boron phosphide (P6_3/mmc, hexagonal), nanosheet, 3-layer; DFT (PBEsol); ionisation energy 5.21 eV
InS (C2/m), sheet, 3 layers; PBE+D3(BJ); calculated direct band gap 1.853 eV; vs experiment: bulk InS (orthorhombic, Pnnm): smallest direct gap 2.58 eV (single crystal, 10 K, optical absorption)
beta-gallium nitride (110), film thickness 9.5 Å; DFT (PBEsol); ionisation energy 5.83 eV; vs experiment: GaN (P63mc): ionisation energy 7.5 eV (p-type; sum of electron affinity and band gap)
Hf5GeN8 (R-3m, rhombohedral); vdW-DF-C09 (remark: doubtful: it includes the strain energy of another functional's geometry); enthalpy of formation -1.69 eV atom⁻¹
MgAg2 (C2/m, monoclinic), neutral missing silver atom (V_{Ag}) (site 3 of 3), 36 atoms per supercell; AM05; near-Fermi-level density of states (DOS, window half-width ≈ 0.4 eV) 0.314 states/eV per atom
1T-tin diselenide (P-3m1, trigonal), nanosheet, 1 layer thick; r²SCAN+D3(BJ); enthalpy of formation -0.36 eV atom⁻¹
La3Al3N2O6 (Cm, monoclinic), neutral missing aluminum atom (V_{Al}) (4-fold site), 28 atoms per supercell; DFT-LDA; calculated max. energy gap near EF 2.021 eV; calculated gap between the highest occupied and lowest unoccupied levels 0.000 eV
ζ′-Au5Sn, neutral missing tin atom (V_{Sn}), 24 atoms per supercell; DFT (PBEsol) (remark: doubtful); near-Fermi-level density of states (DOS, window half-width ≈ 0.4 eV) 0.351 states/eV per atom
HfZr3O8 (I-42m), neutral O vacancy (next to 1 Hf and 1 Zr), 24-atom cell; HSE06@PBE; calculated max. energy gap near EF 3.548 eV; calculated gap between the highest occupied and lowest unoccupied levels 1.984 eV
Hf2SnSiO8 (Pmm2); DFT (PBE); average volume per atom 26.4 Å3/atom
monoclinic hafnium oxide (P2_1/c, monoclinic), neutral interstitial oxygen (O_{i}), Hf-rich limit, 24-atom supercell; PET-MAD-S 1.6 (machine-learned potential); defect formation enthalpy ΔHf 7.48 eV
ScBiFe2O6 (R3, rhombohedral), neutral scandium antisite on the iron site (Sc_{Fe}) (3-fold site), 40 atoms per supercell; DFT (PBE) (remark: doubtful); calculated max. energy gap near EF 0.870 eV; calculated gap between the highest occupied and lowest unoccupied levels 0.870 eV
Pd3PtTe4, slab cut parallel to the (10-10) plane, slab thickness of about 7 Å; r²SCAN+D3(BJ)-ATM; calculated band gap Eg 0.00 eV
In2AlAs2Sb (100) (Imm2, orthorhombic), film thickness 4.4 Å; PBE+D3; conduction band minimum below the vacuum level 3.73 eV
ZrTi3Si4 (Pm), W substituting for Zr, 1 in 4; vdW-DF-cx; near-Fermi-level density of states (DOS, window half-width ≈ 0.4 eV) 0.398 states/eV per atom
Hf2V2GeSi (P4mm, tetragonal), neutral silicon antisite on the germanium site (Si_{Ge}), 24-atom host supercell, chemical potentials taken from the elemental phases; r²SCAN+SOC (remark: doubtful: it includes the strain energy of another functional's geometry); defect formation enthalpy ΔHf -0.29 eV
Rb2Cd8As3P3 (P2/m, monoclinic); DFT (PBE) (remark: doubtful); near-Fermi-level density of states (DOS, window half-width ≈ 0.4 eV) 0.059 states/eV per atom
Fe2CoNi (P4/mmm, tetragonal); DFT-LDA; unit-cell edge length a 2.855 Å; c lattice constant 5.194 Å
yttrium oxybromide (P4/nmm, tetragonal); DFT (PBE); crystallographic density Dx 4.468 g/cm³; avg. NN distance rNN 2.556 Å; average bond length from Br to its 18 closest atoms 3.839 Å
ZrTiN2 (11-20) (R-3m, rhombohedral), film thickness 9.3 Å; DFT-LDA (remark: doubtful); near-Fermi-level density of states (DOS, window half-width ≈ 0.2 eV) 0.348 states/eV per atom
Ga5AlAs6 (P3m1), Zn substituting for Ga (site 2 of 5), 1 in 15; AM05 (remark: doubtful: it includes the strain energy of another functional's geometry); energy of substitution 0.86 eV
alpha-tin monosulfide, nanosheet, 1 layer thick; vdW-DF-cx; calculated direct band gap 1.458 eV; vs experiment: bulk SnS (orthorhombic, Pnma): smallest direct gap 1.3 eV
WTiIr2O8 (010) (Immm, orthorhombic), film thickness 9.7 Å; PBEsol+U; work function 5.51 eV
TiNbO4 (010) (Cmmm, orthorhombic), film thickness 10.1 Å; DFT (PBEsol); work function 4.24 eV